Calculated properties

* trigonal MoV2CrN4 [P-3m1], (0001) plane strained biaxially by +1%: SCAN+rVV10 atomic volume 8.8 A^3/atom
* tetragonal Y2BaO2 [I4/mmm]: SevenNet-l3i5 (machine-learned potential) (remark: doubtful: it relaxed to a cell whose proportions differ from the given one's by over 8%) atomic volume 28.0 A^3/atom
* CoPt6Ni5 [Immm]: PBEsol atomic volume 12.8 A^3/atom
* trigonal Ag2PbC2O6 [P-3]: rev-vdW-DF2 atomic volume 14.6 A^3/atom
* cubic InCr4Mo [F-43m]: LDA atomic volume 12.8 A^3/atom
* orthorhombic Ni2PtCo3Fe2 [Cmmm]: LDA atomic volume 10.9 A^3/atom
* orthorhombic SnZnAu2Sr [F222], F222 configuration: PBEsol atomic volume 22.6 A^3/atom
* orthorhombic CTe2 [Cmce], pressure: 4 GPa: rVV10 atomic volume 25.9 A^3/atom
* hexagonal Ir3CoGe2 [P-6m2]: r2SCAN atomic volume 13.7 A^3/atom
* tetragonal Al2CaTe4 [I422], (110) plane strained biaxially by +2%: HSE06 atomic volume 32.6 A^3/atom
* C8H6N2O2S4 [P-1], at 1 GPa: r2SCAN+D3(BJ) (remark: doubtful: the cell isn't fully relaxed) atomic volume 11.5 A^3/atom [experiment: C8H6N2O2S4 (P-1) at ambient pressure: volume 12.81 Å³/atom (298 K, diffraction)]
* tetragonal Hg4CdS5 [I-4]: PBEsol atomic volume 25.4 A^3/atom
* ilmenite-type TiZnO3 [R-3]: r2SCAN atomic volume 10.4 A^3/atom
* rhombohedral CuPdLa2O6 [R-3], (0001) plane strained biaxially by +3%: MACE-MPA-0 (machine-learned potential) atomic volume 12.9 A^3/atom
* triclinic Mg2AsP7 [P1], uniaxial strain ∥ [001]: -1%: HSE06 atomic volume 19.9 A^3/atom
* C54 TiGe2: r2SCAN atomic volume 15.8 A^3/atom [experiment: volume 15.97 Å³/atom (diffraction)]
* triclinic C34H44 [P-1]: HSE06+D3 atomic volume 8.3 A^3/atom [experiment: volume 8.63 Å³/atom (223 K, diffraction)]
* Ti3Pd2PtGe2Si [Amm2], +3% uniaxial strain along [001]: r2SCAN atomic volume 15.4 A^3/atom
* orthorhombic GeSiC [Ima2], pressure: 4.5 GPa: PET-OMat-S (machine-learned potential) atomic volume 13.4 A^3/atom
* tetragonal In2AuTi3 [P4/mmm], (001) plane strained biaxially by -1.5%: rMS-RPBEl atomic volume 18.0 A^3/atom
* cubic Si [Pm-3m], input structure in space group R-3m: GFN1-xTB (tight binding) atomic volume 17.4 A^3/atom [experiment: Si (Fd-3m): volume 20.02 Å³/atom (diffraction)]
* Co4Ga [I4/m], no spin: r2SCAN atomic volume 10.6 A^3/atom
* Al6C3N2 [R-3m], +0.5% uniaxial strain along [1-100]: r2SCAN atomic volume 11.2 A^3/atom [experiment: unstrained Al6C3N2 (R-3m): volume 11.08 Å³/atom (diffraction)]
* tetragonal Al3AgMg4 [P4/mmm]: PBEsol atomic volume 18.6 A^3/atom
* hexagonal Ga2CuSc6 [P-62m]: PBEsol atomic volume 20.0 A^3/atom
* Sb2Te3 [Fmm2]: rev-vdW-DF2 atomic volume 33.6 A^3/atom [experiment: Sb2Te3 (R-3m): volume 31.24 Å³/atom (diffraction)]
* pyrochlore Zr2La2O7: HSE06 atomic volume 14.2 A^3/atom [experiment: volume 14.35 Å³/atom (diffraction)]
* rhombohedral YCaSeS [R3m]: optB86b-vdW atomic volume 22.9 A^3/atom
* In7N2P5 [I-4m2]: LAK atomic volume 23.3 A^3/atom
* monoclinic Ti3Co2Ge4 [C2/m]: HSE06 atomic volume 14.4 A^3/atom
* C4H4GaI3N2 [P-1], -0.8% biaxial strain in the (001) plane: r2SCAN+D3(BJ) atomic volume 19.3 A^3/atom [experiment: unstrained C4H4GaI3N2 (P-1): volume 19.56 Å³/atom (123 K, diffraction)]
* SrGa2AsPO7 [R3]: HSE06 atomic volume 16.0 A^3/atom